{"formula": "Mg₂AgAu₄", "sg": "I4/mmm, tetragonal", "xc": "PET-OMat-S (machine-learned potential)", "remark": "without LO-TO splitting", "highest Γ-point phonon frequency [cm-1]": 240}
{"formula": "CsLiZrF6", "sg": "P312", "xc": "DFT-r2SCAN", "remark": "without LO-TO splitting", "highest Γ-point phonon frequency [cm-1]": 576}
{"formula": "LiZnPO₄", "sg": "I4̄, tetragonal", "xc": "PET-OMAD-S+D3(BJ) (machine-learned potential)", "remark": "without LO-TO splitting", "highest Γ-point phonon frequency [cm-1]": 1006}
{"formula": "dreyerite (BiVO₄)", "case": "(001) biaxial strain, ε = -1.6%", "xc": "DFT-r2SCAN", "remark": "without LO-TO splitting", "highest Γ-point phonon frequency [cm-1]": 892, "observed": "unstrained BiVO4 (I41/amd): highest zone-centre phonon = 858 cm⁻¹ (Raman)"}
{"formula": "CaTiTeO₆", "sg": "P312, trigonal", "xc": "SevenNet-0 (machine-learned potential)", "remark": "without LO-TO splitting", "highest Γ-point phonon frequency [cm-1]": 634}
{"formula": "CdTl₄Sb₄Te", "sg": "R3m, rhombohedral", "xc": "PET-MAD-S 1.6 (machine-learned potential)", "remark": "without LO-TO splitting", "highest Γ-point phonon frequency [cm-1]": 163}
{"formula": "HgGa₄Sb₄Te", "sg": "R3m, rhombohedral", "case": "+2% [112̄0] uniaxial strain, lateral dimensions fixed", "xc": "DFT-r2SCAN", "remark": "doubtful: differences from other cells or methods may come from unequal k-meshes, smearings or other settings; without LO-TO splitting", "highest Γ-point phonon frequency [cm-1]": 218}
{"formula": "ordered Ga₀.₅Al₀.₅P", "sg": "P4̄m2, tetragonal", "case": "(110) biaxial strain, ε = -1.6%", "xc": "DFT-PBEsol", "remark": "without LO-TO splitting", "highest Γ-point phonon frequency [cm-1]": 457}
{"formula": "Ta₂NiPdAl₂", "sg": "C2/m, monoclinic", "xc": "DFT-r2SCAN", "remark": "without LO-TO splitting", "highest Γ-point phonon frequency [cm-1]": 513}
{"formula": "Sr2Mn2OTe2F2", "sg": "I4/mmm", "xc": "DFT-r2SCAN", "remark": "without LO-TO splitting", "highest Γ-point phonon frequency [cm-1]": 350}
{"formula": "CaScSb", "sg": "P4/nmm", "xc": "PET-OMat-S (machine-learned potential)", "remark": "without LO-TO splitting", "highest Γ-point phonon frequency [cm-1]": 227}
{"formula": "Sc3InYN5", "sg": "Imm2", "xc": "DFT-PBEsol", "remark": "without LO-TO splitting", "highest Γ-point phonon frequency [cm-1]": 608}
{"formula": "BaYIn2", "sg": "P4/mmm", "xc": "DFT-PBEsol", "remark": "without LO-TO splitting", "highest Γ-point phonon frequency [cm-1]": 127}
{"formula": "ordered BeS₀.₅Se₀.₅", "sg": "I4̄2d, tetragonal", "xc": "PET-OMAD-S (machine-learned potential)", "remark": "without LO-TO splitting", "highest Γ-point phonon frequency [cm-1]": 625}
{"formula": "BaIrNiCu", "sg": "R3m", "case": "-0.8% biaxial strain in the (0001) plane", "xc": "DFT-r2SCAN", "remark": "without LO-TO splitting", "highest Γ-point phonon frequency [cm-1]": 247}
{"formula": "PtGaF6", "sg": "C2/m", "xc": "rVV10", "remark": "without LO-TO splitting", "highest Γ-point phonon frequency [cm-1]": 535}
{"formula": "Au₂In₃Sb", "sg": "P4̄m2, tetragonal", "xc": "DFT-HSE06", "remark": "without LO-TO splitting", "highest Γ-point phonon frequency [cm-1]": 138}
{"formula": "ordered InAs₀.₈Sb₀.₂", "sg": "R3m, rhombohedral", "case": "under 1 GPa", "xc": "GFN1-xTB (tight binding)", "remark": "without LO-TO splitting", "highest Γ-point phonon frequency [cm-1]": 240}
{"formula": "Ca₄H₆BrCl", "sg": "C2/m, monoclinic", "case": "(010) biaxial strain, ε = -0.75%", "xc": "DFT-PBEsol", "remark": "without LO-TO splitting", "highest Γ-point phonon frequency [cm-1]": 1133}
{"formula": "Cu₃AgCl₄", "sg": "I4̄2m, tetragonal", "case": "ε_biax = +1.6% in the (001) plane, all other strains zero", "xc": "DFT (LDA)", "remark": "without LO-TO splitting", "highest Γ-point phonon frequency [cm-1]": 250}
{"formula": "Rb2AuCuSe2", "sg": "C2/m", "case": "+1% uniaxial strain along [001]", "xc": "DFT-PBEsol", "remark": "without LO-TO splitting", "highest Γ-point phonon frequency [cm-1]": 315}
{"formula": "Nb4V2C3", "sg": "P31m", "xc": "DFT-PBEsol", "remark": "without LO-TO splitting", "highest Γ-point phonon frequency [cm-1]": 701}
{"formula": "ordered Cd₀.₂₅Zn₀.₇₅Se", "sg": "R3m, rhombohedral", "case": "(112̄0) biaxial strain, ε = +1.2%", "xc": "DFT-PBEsol", "remark": "without LO-TO splitting", "highest Γ-point phonon frequency [cm-1]": 229}
{"formula": "Sn₄SSeTe₂", "sg": "R3m, rhombohedral", "xc": "MACE-MPA-0 (machine-learned potential)", "remark": "without LO-TO splitting", "highest Γ-point phonon frequency [cm-1]": 186}
{"formula": "Mo₂Ag₂Cu", "sg": "I4mm, tetragonal", "xc": "DFT-PBEsol", "remark": "without LO-TO splitting", "highest Γ-point phonon frequency [cm-1]": 228}
{"formula": "RbKCaSnO₄", "sg": "P2/m, monoclinic", "case": "(001) biaxial strain, ε = -3%", "xc": "DFT-r2SCAN", "remark": "without LO-TO splitting", "highest Γ-point phonon frequency [cm-1]": 553}
{"formula": "TaMo8", "sg": "I4/mmm", "case": "at 3 GPa", "xc": "DFT-r2SCAN", "remark": "without LO-TO splitting", "highest Γ-point phonon frequency [cm-1]": 284}
{"formula": "Mo2Cr3Fe", "sg": "R-3m", "case": "at 4 GPa", "xc": "DFT-HSE06", "remark": "without LO-TO splitting", "highest Γ-point phonon frequency [cm-1]": 369}
{"formula": "VGe2", "sg": "P6222", "case": "on the lattice of TiGe2", "xc": "DFT-PBEsol", "remark": "without LO-TO splitting", "highest Γ-point phonon frequency [cm-1]": 239}
{"formula": "beta-GaS", "sg": "P63/mmc", "case": "+3% uniaxial strain along [11-20]", "xc": "optB88-vdW", "remark": "without LO-TO splitting", "highest Γ-point phonon frequency [cm-1]": 350, "observed": "unstrained GaS (β, P63/mmc): highest zone-centre phonon = 359.9 cm⁻¹ (298 K, A1g mode, Raman)"}
{"formula": "Cu2In", "sg": "Fd-3m", "xc": "DFT-PBEsol", "remark": "without LO-TO splitting", "highest Γ-point phonon frequency [cm-1]": 301}
{"formula": "PbSiGe₂", "sg": "C2/m, monoclinic", "case": "uniaxial strain ∥ [010]: +1%", "xc": "DFT-PBEsol", "remark": "without LO-TO splitting", "highest Γ-point phonon frequency [cm-1]": 365}